* zabuyelite (Li$_2$CO$_3$): MS2 lattice constant a 8.291 Å, lattice constant b 4.960 Å, lattice constant c 6.153 Å, cell angle β 114.01 degrees; vs measured: a = 8.361, b = 4.977, c = 6.196 Å (298 K, neutron powder diffraction, on the paper's own axes)
* layered perovskite Sr$_2$RuO$_4$ (#139): revPBE+D3 lattice constant a 3.857 Å, lattice constant c 12.807 Å; vs measured: a = 3.871, c = 12.74 Å (K2NiF4 type, 295 K)
* LiBaB$_9$O$_{15}$ (#167): HSE06 lattice constant a 11.051 Å, lattice constant c 17.084 Å; vs measured: a = 10.982, c = 17.067 Å (diffraction)
* β-KBiSe$_2$: vdW-DF3-opt2 lattice constant a 4.264 Å, lattice constant c 22.843 Å; vs measured: a = 4.264, c = 23.029 Å (298 K, synchrotron powder diffraction)
* CaAl$_2$Si$_2$O$_7$(OH)$_2$·H$_2$O (#63): rev-vdW-DF2 lattice constant a 5.849 Å, lattice constant b 8.855 Å, lattice constant c 13.191 Å; vs measured: a = 5.85, b = 8.79, c = 13.122 Å (orthorhombic room-temperature phase (Cmcm), 300 K, X-ray diffraction, on the paper's own axes)
* YCu (#221): vdW-DF-cx lattice constant a 3.442 Å; vs measured: a = 3.477 Å (CsCl type)
* spinel HgCr$_2$S$_4$: OFR2 lattice constant a 10.222 Å; vs measured: a = 10.256 Å (normal cubic spinel, 300 K, powder XRD)
* szomolnokite (FeSO$_4$·H$_2$O) (#15): PBEsol lattice constant a 6.823 Å, lattice constant b 7.774 Å, lattice constant c 7.573 Å, cell angle β 115.52 degrees; vs measured: a = 7.04, b = 7.576, c = 7.745 Å (single crystal, 113 K, single-crystal XRD, on the paper's own axes)
* Ce$_3$Ga$_3$Ge$_2$O$_{10}$S$_3$ (#190): BLYP lattice constant a 10.366 Å, lattice constant c 7.555 Å
* BiMn2O5 (Pbam): revPBE+D3 (remark: D3 may have made this false) lattice constant a 7.506 Å, lattice constant b 8.605 Å, lattice constant c 5.748 Å; vs measured: a = 7.53, b = 8.528, c = 5.754 Å (orthorhombic Pbam, phase P1 (magnetic ground state), 10 K, synchrotron powder XRD, on the paper's own axes)
* Cs$_2$ZnGe$_3$Se$_8$ (#19): rVV10 lattice constant a 7.664 Å, lattice constant b 12.451 Å, lattice constant c 17.944 Å; vs measured: a = 7.576, b = 12.619, c = 17.654 Å (293 K, diffraction, on the paper's own axes)
* PbCl2-type ThS$_2$ (#62): r²SCANh lattice constant a 7.283 Å, lattice constant b 4.307 Å, lattice constant c 8.637 Å; vs measured: a = 7.263, b = 4.267, c = 8.617 Å (diffraction, on the paper's own axes)
* Ce$_2$O$_3$ (#164): vdW-DF2 lattice constant a 3.942 Å, lattice constant c 6.304 Å; vs measured: a = 3.892, c = 6.059 Å (trigonal A-type sesquioxide, 300 K, neutron powder diffraction)
* Ba3Ho2P4S16 (Pbcn): revTPSS lattice constant a 19.185 Å, lattice constant b 10.326 Å, lattice constant c 12.652 Å; vs measured: a = 19.088, b = 10.248, c = 12.565 Å (293 K, diffraction, on the paper's own axes)
* isoferroplatinum (FePt$_3$): r²SCAN+rVV10 lattice constant a 3.870 Å; vs measured: a = 3.87 Å (L1_2)
* ErSi (#63): BEEF-vdW lattice constant a 4.223 Å, lattice constant b 10.414 Å, lattice constant c 3.792 Å; vs measured: a = 4.195, b = 10.353, c = 3.779 Å (diffraction, on the paper's own axes)